DFT results

At the SevenNet-0 (machine-learned potential) level, WSiC2 in No. 186 shows a volume of 11.6 A^3/atom.
According to PBE+D4, AuAlF4 in No. 65 (remark: doubtful) has a directionally averaged hole effective mass (harmonic mean) of 1.692 mₑ.
According to PET-OMAD-S (machine-learned potential), a nanosheet of SnBiSbTe4 has a lowest zone-center optical phonon frequency (negative if imaginary) of 28.48 cm^-1.
According to DFT-PBE, Ca2TiSiO6 in Fm-3m (+1.2% uniaxial strain along [001]) has a density of 3.972 g/cm^3, an avg. NN distance rNN of 1.979 Å, a minimum first-shell distance around Ti of 1.943 Å, a d_max from Ti to its first coordination shell of 1.971 Å and an average lateral strain of -0.315 %.
At the PBE+rVV10L level, GaNbO4 in No. 65 (remark: doubtful: it includes the strain energy of another functional's geometry) shows a ΔHf of -2.38 eV/atom.
At the DFT-PBEsol level, L10 CoPt in No. 123 (1.5 GPa) shows a volumetric change of -0.574 %.
At the DFT-PBEsol level, MgLu2Al in No. 225 shows a unit cell dimension a of 7.101 Å, a density of 7.442 g/cm^3 and an avg. NN distance rNN of 3.075 Å.
According to DFT-PBE, Hf2Zr3O10 in No. 139 (+2.25% biaxial strain parallel to (001)) has a directionally averaged hole effective mass (harmonic mean) of 0.711 mₑ, an E_strain of 19.46 meV atom⁻¹ and an avg. in-plane stress (+ = tension) of 12.44 GPa.
At the DFT-PBEsol level, Pb2Si6CGe7 in No. 156 (0.5 GPa) shows a volume of 21.7 A^3/atom.
According to DFT-PBEsol, PdCoOS in No. 160 has a volume of 12.5 A^3/atom.
At the DFT-PBE level, CdSb-type ZnAs ([010] axis strained by +2.4%, remaining dimensions unchanged) shows an avg. NN distance rNN of 2.499 Å, a minimum first-shell distance around As of 2.469 Å and a d_max from As to its first coordination shell of 2.721 Å.
At the DFT-PBEsol level, ZrHf3O8 in No. 21 (-1% biaxial strain parallel to (010)) (remark: doubtful) shows a directionally averaged hole effective mass (harmonic mean) of 1.171 mₑ.
When Mg0.5Zn0.5O (alloy) is measured, the band gap is 4.5 eV (film). According to GW (G0W0@PBE), MgZnO2 in No. 156 (+0.5% biaxial strain parallel to (0001)) has a calculated band gap of 3.70 eV.
At the DFT-PBE level, 4H-ZnS in P63mc (started as P63mc (form 2)) shows a relative energy E_rel vs. the P63mc (form 1) polymorph of 0.67 meV atom⁻¹.
Experiment gives AgInO2 (R-3m) a volume of 14.63 Å³/atom (diffraction). At the DFT-PBEsol level, AgInO2 in No. 156 shows a volume of 16.1 A^3/atom.
According to DFT-PBEsol, TiVFe2 in No. 123 (+3.6% uniaxial strain parallel to [001]) has a net magnetic moment μ of 0.18 Bohr magnetons per atom.